First-principles data

VTaO4 [Cmmm] / HSE03 / magnetic moment 0.33 μB/atom
Ag₃FeNi₂O₆ [#12] / PBE+U / magnetic moment 0.58 μB/atom
Ni (nickel) / RPBE / magnetic moment 0.63 μB/atom [expt.: saturation moment per atom = 0.604 μB (extrapolated to 0 K)]
BiCrS₂Br₂ [#25] / vdW-DF2 / magnetic moment 0.50 μB/atom
CoFe [#227] / DFT (PBE) / magnetic moment 2.09 μB/atom [expt.: CoFe (Pm-3m): net moment = 2.42 μB/atom (at room temperature, by vibrating sample magnetometry, on an annealed powder)]
VNbO4 [Cmmm], -1.5% uniaxial strain along [100] / DFT (PBE) / magnetic moment 0.31 μB/atom
Sr2RhO4 [I4/mmm] / r2SCAN meta-GGA / magnetic moment 0.16 μB/atom
YVO3 [Imma], +1% uniaxial strain along [010] / DFT (PBEsol) / magnetic moment 0.40 μB/atom